Simulation summary

HISS gives Ti8Pb3SiN4 (R-3m, No. 166) a calculated bandgap energy of 0.0 eV.
HISS predicts that the (1 1 0) face of Co3CuAl2 intermetallic (P4mm, No. 99) (t_film = 3.9 Å) has a calculated bandgap energy of 0.0 eV.
PBEsol+DMFT predicts that a (110) film of cesium rhodium nickel sulfide (Cs2Rh2NiS4) (ca. 8 Å thick, in the ordered crystal's own setting) has a calculated bandgap energy of 0.0 eV.
r²SCAN-L gives the (0 1 0) face of Pt5PdGe2Si (Amm2, No. 38) (t_film = 22.8 Å) a calculated bandgap energy of 0.0 eV.
HSE gives a (010) film of CaPtGa2 intermetallic (ca. 10 Å thick, outermost calcium exchanged for strontium) a calculated bandgap energy of 0.0 eV.
GGA-PBEsol predicts that the (1 0 0) face of La2Rh2Au intermetallic (P4/mbm, No. 127) (t_film = 7.4 Å) has a calculated bandgap energy of 0.0 eV.
HSE gives the (1 0 0) face of SrMgZn intermetallic (P4/nmm, No. 129) (t_film = 9.0 Å) a calculated bandgap energy of 0.0 eV.
HSE gives hafnium titanium carbide (Hf4TiC5) (I4/m, No. 87) a calculated bandgap energy of 0.0 eV.
As measured, bulk Ag (Fm-3m) has a band gap of 0 eV (a metal, no gap). BLYP gives the (10-11) face of 2H-Ag (t_film = 4.4 Å) a calculated bandgap energy of 0.0 eV.
Measurements on bulk TiGe2 (Fddd) find a band gap of 0 eV (metallic, no gap). HSE predicts that the (1 1 0) face of C54 TiGe2 (Fddd, No. 70) (t_film = 4.3 Å) has a calculated bandgap energy of 0.0 eV.
GGA-PBEsol gives a (100) film of YPdBC (about 9 Å thick (on the ordered crystal's own axes), with Rh for the outermost Pd) a calculated bandgap energy of 0.0 eV.
HISS predicts that K6H4ClF (C2/m, No. 12) has a calculated bandgap energy of 5.1 eV.
HSEsol gives the (1 0 0) face of ScPd2Cu intermetallic (I4/mmm, No. 139) (t_film = 4.0 Å) a calculated bandgap energy of 0.0 eV.
vdW-DF2 gives the (0 1 0) face of Ag5Sn intermetallic (Cmmm, No. 65) (t_film = 6.0 Å) a calculated bandgap energy of 0.0 eV.
HISS predicts that Sn2GeSe3 (P3m1, No. 156) has a calculated bandgap energy of 0.5 eV.
r²SCAN predicts that Mg2CdSe3 (Cc) has a calculated bandgap energy of 2.5 eV.
LDA predicts that a (0001) film of Ti2W3 intermetallic (t_film ≈ 9 Å, surface ∥ parent {111}_cubic) has a calculated bandgap energy of 0.0 eV.
HSE gives the (1 0 0) face of calcium manganese iron silicide (CaMnFeSi2) (I-4m2, No. 119) (t_film = 5.8 Å) a calculated bandgap energy of 0.0 eV.
HSE predicts that the (0 1 0) face of tungsten molybdenum carbide (W4Mo2C3) (Cm, No. 8) (t_film = 13.5 Å) has a calculated bandgap energy of 0.0 eV.
vdW-DF2 gives the (0 0 1) face of barium zinc chloride (BaZnCl4) (Pbcn, No. 60) (t_film = 6.8 Å) a calculated bandgap energy of 4.5 eV.
GGA-PBEsol gives indium gallium selenide (InGaSe2) (Pmn21, No. 31) a calculated bandgap energy of 0.6 eV.
r²SCAN gives a sheet of CaTlTeI (R3m) (2 layers) a calculated bandgap energy of 0.9 eV.
HISS predicts that Ca2Y4AlGaO2 (I4/mmm, No. 139) has a calculated bandgap energy of 0.0 eV.
HSE predicts that Ta3Co2Cu (P4/mmm) has a calculated bandgap energy of 0.0 eV.